Computed values

Within DFT (r2SCAN), orthorhombic cesium tetrafluoridobromate(III) (Immm) is found to have an εs of 6.7.

rhombohedral ordered Na₀.₅Li₀.₅F (R3m) was studied in r2SCAN+rVV10, where its lowest optical phonon frequency at Γ equals 65 1/cm and its maximum zone-center phonon frequency with LO-TO splitting equals 761 1/cm.

Within hybrid DFT (HSE06), orthorhombic Ag₂Te₃ (Fdd2) is found to have a computed smallest direct gap of 0.70 eV.

orthorhombic Sm₄O₄Se₃ (Amm2) was studied in hybrid DFT (HSE06) (remark: 4f levels left out), where its computed electronic band gap equals 2.14 eV. In the lab, it shows an optical gap of 1.9 eV (roughly, at an unstated temperature, by diffuse reflectance).

Within DFT (r2SCAN), AlTi4N3 (P63/mmc) is found to have a signed spin polarisation of the current (majority +, minority −) of 0.0 %, a minimum plasma frequency over all directions of 1.66 eV, a largest principal value of the plasma frequency tensor of 1.78 eV, a ρ × λ of 53.9 10⁻¹⁶ Ω m², a product of bulk resistivity and mean free path along the most favourable axis of 51.0 10⁻¹⁶ Ω m² and a resistivity–mean free path product along the least favorable axis of 55.4 10⁻¹⁶ Ω m².

tetragonal ordered Ga₀.₅Al₀.₅ (P4/mmm) was studied in r2SCAN, from the optical spectrum, where its conduction-electron plasma energy equals 13.28 eV.

tetragonal TiTcSi₄ (P4/mmm) was studied in DFT (r2SCAN), where its formation enthalpy equals -0.45 eV per atom.

orthorhombic Zr₃Si (Pnma) was studied in DFT (r2SCAN), where its computed electronic band gap equals 0.00 eV. When Zr3Si (Ti3P type, P42/n) is measured, the band gap is 0 eV (a metal, no gap).